Computed values

With r²SCAN, we obtain for a film, in (001) orientation, of TaAl12 (slab thickness of about 8 Å) a vacuum work function of 4.24 eV.

With r2SCAN+rVV10, we obtain for a (11-20) film of CoFe (about 9 Å thick) (remark: doubtful: a missing or small moment may come from starting with too little spin, or none) a vacuum work function of 4.55 eV.

Calculations on the point defect Al_Ge in BC8 germanium (sublattice concentration 1/32) with MACE-MPA-0 (machine-learned potential) yield a substitution energy E_sub of 0.13 eV.

Calculations on Al4PAs3 (space group Amm2) with SevenNet-l3i5 (machine-learned potential) yield a polycrystalline shear wave velocity of 3.141 km/s and an elastic-constant Debye temperature TD of 368.9 K.

Calculations on the (110) surface of zinc-blende SiGe (space group F-43m) (9.9 Å film, hydrogen-capped) with GGA-PBE yield an electron affinity of 3.44 eV.

With BLYP, we obtain for Cs4HFI2 (space group #65) an average volume per atom of 44.2 Å³/atom.

With DFT-LDA, we obtain for InAlGa2O6 (space group #146) (remark: doubtful: it includes the strain energy of another functional's geometry) an enthalpy of mixing ΔH_mix from the R3 end members InAl3O6 and InGa3O6 of 3.042 meV atom⁻¹.

With GGA-PBE, we obtain for NbMo5 (space group #10) a bulk modulus B of 244 GPa.

With DFT-LDA, we obtain for 4H-metallic silver a mean density of states in a window of roughly ±0.2 eV centred on EF of 0.264 states/eV per atom and an avg. Fermi velocity vF of 13.76 10⁵ m/s.

Calculations on ScInN2 (space group #12) with GGA-PBEsol yield a lowest optical-branch frequency at the BZ center (negative for an imaginary mode) of 124.6 cm⁻¹.

Calculations on Cu substituting for Pb in PbSnSSe (space group R3m) (1 in 7) with GGA-PBEsol yield a calculated ε(lowest unoccupied) − ε(highest occupied) of 0.000 eV.

Calculations on ScIn2GaAl2N6 (space group #8) with r²SCAN yield a harmonic mean of the directional hole effective masses of 2.041 m₀ and an enthalpy of mixing ΔH_mix from the Cm end members ScGa3Al2N6 and ScIn3Al2N6 of 1.483 meV atom⁻¹.

Calculations on the (010) surface plane of ScAlN2 (space group #33) (6.8 Å thin film) with r²SCAN yield an ionization potential (IP) of 4.75 eV.

Calculations on the (10-11) surface plane of tin triphosphide (SnP3) (space group #166) (5.4 Å thin film) with PBE+D3 yield a vacuum work function of 4.00 eV.

With GGA-PBE, we obtain for a film, in (100) orientation, of Ga2Al2P3Cl3 (approximately 10 Å thick, indexed in the ordered unit cell, with As on the outermost P sites) an electron affinity of 3.99 eV.

Calculations on pyrite-type palladium diantimonide with GGA-PBE yield a ΔHf of -0.34 eV atom⁻¹.

With GGA-PBE, we obtain for Al substituting for Mg (next to 1 S and 3 Se) in Mg3SSeTe (space group P3m1) (1 in 12) (remark: doubtful) a M_tot per cell of 0.002 Bohr magnetons and a highest spin moment of any atom of 0.000 Bohr magnetons.

Calculations on In4Ga4P2Sb5As (space group Fmm2) with PET-OMat-S (machine-learned potential) yield a bulk modulus B of 45 GPa.

Calculations on CdZn2S2Se (space group P3m1) with r²SCAN yield a lattice constant a of 3.956 Å, a c-axis lattice parameter of 9.918 Å, a volumetric mass density of 4.771 g/cc, a mean nearest-neighbour distance of 2.402 Å and a minimum distance between any two atoms of 2.332 Å.

With r²SCAN, we obtain for Sr4Al3GaSi4H4 (space group #156) a harmonic mean of the directional hole effective masses of 0.944 m₀ and an enthalpy of mixing ΔH_mix from the P3m1 end members SrAlSiH and SrGaSiH of 1.473 meV atom⁻¹.

Calculations on the (100) surface plane of yttrium nickel borocarbide (YNi2B2C) (space group #139) (7.1 Å thin film) with PBE+rVV10L (remark: doubtful: it includes the strain energy of another functional's geometry) yield a surface energy of 2.42 J m-2.

Calculations on HfZr2CN2 (space group #164) with PET-OMat-S (machine-learned potential) yield a bulk modulus B of 229 GPa.

Calculations on a neutral Mo-on-W antisite (site 1 of 2) in NbW2MoS8 (space group P3m1) (36-atom cell) with PBE+D3(BJ) yield a mean radial shift ⟨Δr⟩ of the defect's first neighbours (negative if inward) of 0.000 Å and a maximum host-atom displacement of 0.005 Å.

Calculations on the (11-20) surface plane of CoNiSi4 (space group #166) (3.8 Å thin film) with GGA-PBE (remark: doubtful: it includes the strain energy of another functional's geometry) yield a surface energy of 1.44 J m-2.

With PBE+rVV10L, we obtain for tantalum(III) nitride (TaN) (space group #187) (-2.4% biaxial strain in the (0001) plane) a mean density of states in a window of roughly ±0.4 eV centred on EF of 0.047 states/eV per atom.

Calculations on the (11-20) surface plane of CdZnSe2 (space group #160) (10.3 Å thin film) with PBE+D3(BJ) yield a calculated band gap of 1.51 eV. When bulk CdZnSe2 (alloy, F-43m) is measured, the band gap is 2.1 eV (experimental value quoted from Adachi's 2009 compilation).

With GGA-PBE, we obtain for Sr2HfRuO6 (space group #123) a lattice constant a of 5.722 Å, a c-axis lattice parameter of 4.057 Å, a volumetric mass density of 6.886 g/cc, a mean nearest-neighbour distance of 2.176 Å and an average distance from Sr to its 12 nearest neighbors of 2.864 Å.

With GGA-PBEsol, we obtain for FeTeS (space group #31) a polycrystalline shear wave velocity of 3.669 km/s and an elastic-constant Debye temperature TD of 473.1 K.

Calculations on the (110) surface plane of CuNi (space group #123) (3.5 Å thin film) with GGA-PBE yield a mean density of states in a window of roughly ±0.2 eV centred on EF of 1.210 states/eV per atom, a spin polarization near the Fermi level of -71.54 % and a highest spin moment of any atom of 0.751 Bohr magnetons.

Calculations on the (010) surface plane of MgZn3O4 (space group #38) (11.7 Å thin film) with PET-OMAD-S (machine-learned potential) yield a surface energy of 2.82 J m-2.

Calculations on alpha-titanium with DFT-LDA yield an average volume per atom of 16.1 Å³/atom. Experimentally, it has a volume of 17.64 Å³/atom (diffraction).

With GGA-PBEsol, we obtain for Al4C2SO (space group #6) a volumetric mass density of 2.626 g/cc, a mean nearest-neighbour distance of 1.959 Å, an average distance from O to its 4 nearest neighbors of 2.214 Å and an average distance from S to its 4 nearest neighbors of 2.373 Å.